formula & symmetry & system & method & bulk modulus K [GPa] & expt. \\
\hline
SnZrO$_{3}$ (tin zirconium oxide) & Pm$\bar{3}$m & pressurized to 5 GPa & r²SCAN & 191 & - \\
ZrSiS (zirconium silicon sulfide) & P4/nmm & - & MACE-MPA-0 (machine-learned potential) & 144 & bulk modulus = 141 GPa (tetragonal PbFCl-type, high-pressure synchrotron XRD) \\
YGaN$_{2}$ (yttrium gallium nitride) & P3m1 & - & GGA-PBEsol & 129 & - \\
PbSiGe$_{2}$ & P3m1 & - & PET-OMAD-S (machine-learned potential) & 54 & - \\